Calculated properties

Compound & Space group & Case & Functional & Remark & Theoretical bandgap energy [eV] & expt. \\
\hline
AlGa2AsSb2 & Imm2 & - & DFT-PBE & doubtful: the gap is so narrow that the bands may be crossed or inverted & 0.0 & - \\
NbSiC2 & P3m1 & (11-20)-plane biaxial strain: +2.4% & DFT-PBE & - & 0.0 & - \\
SnHf3O8 & Immm & on the lattice of SnGe3O8 & DFT-PBEsol & - & 3.6 & - \\
KAg2AsO4 & I-42m & +3% uniaxial strain along [110] & HSE06@PBE & - & 1.7 & - \\
indium gallium aluminum nitride (InGa2Al3N6) & Cm & +2.4% (010) biaxial strain, out-of-plane dimension fixed & HSE06@PBE & - & 2.7 & - \\
MgPt & P213 & -0.5% biaxial strain in the (001) plane & SCAN & - & 0.0 & - \\
In4TeSeS2 & P3m1 & - & PBE+D3(BJ) & doubtful: the gap is so narrow that the bands may be crossed or inverted & 0.0 & - \\
SrO2 & Cmmm & at 4 GPa & GW (G₀W₀@PBE) & - & 4.8 & - \\
WSTe & - & sheet & HSE06+D3(BJ) & - & 1.8 & - \\
scandium aluminate (ScAlO3) & C2/c & - & DFT-PBEsol & - & 4.0 & - \\
In5P3As2 & R3m & - & DFT-PBE & - & 0.0 & In5P3As2 (alloy, F-43m): band gap = 0.93 eV (film, 4 K, photoluminescence) \\
magnesium lead oxide (MgPbO2) & P4mm & - & PBE0@PBE & - & 3.4 & - \\
InGa2ScN4 & P3m1 & +1% uniaxial strain along [0001], other dimensions held & DFT-PBE & - & 1.1 & - \\
indium gallium oxide (InGaO3) & R32 & - & HSE06@PBE & - & 3.2 & InGaO3 (β-Ga2O3 type, C2/m): band gap = 3.3 eV (approximate) \\
scandium indium aluminum nitride (ScInAlN3) & P3m1 & uniaxially strained by -4.5% along [1-100] & hybrid DFT (HSE06) & - & 2.7 & - \\
BST50 (BaSrTi2O6) & Fm-3m & - & PW91 & - & 1.7 & Ba0.5Sr0.5TiO3 (alloy, Pm-3m): optical gap = 3.96 eV (film) \\
zirconium tantalum niobium nitride (Zr2TaNbN4) & P-6m2 & (11-20)-plane biaxial strain: +1.5% & DFT-PBEsol & - & 0.0 & - \\
silver indium selenide (AgInSe2) & R3m & - & hybrid DFT (HSE06) & - & 0.0 & AgInSe2 (I-42d): band gap = 1.18 eV \\
Sn2SeTe & - & 2D sheet, biaxial strain ε_∥ = +2% & HSE06@PBE & - & 1.2 & - \\
cadmium chloride (CdCl2) & R-3m & (0001)-plane biaxial strain: +1% & PBE+D3(BJ) & - & 3.4 & unstrained CdCl2 (R-3m): band gap = 6.4 eV (single crystal, near-normal-incidence reflectance) \\
lead mercury telluride (PbHgTe2) & P3m1 & - & DFT (LDA) & - & 0.2 & - \\
WMoO2S2 & P-6m2 & at 4 GPa & PBE+D3(BJ) & - & 0.0 & - \\
SnSiN2O & Cc & - & DFT-PBEsol & - & 2.1 & - \\
BiSrSbO6 & P312 & - & HSEsol & - & 3.2 & - \\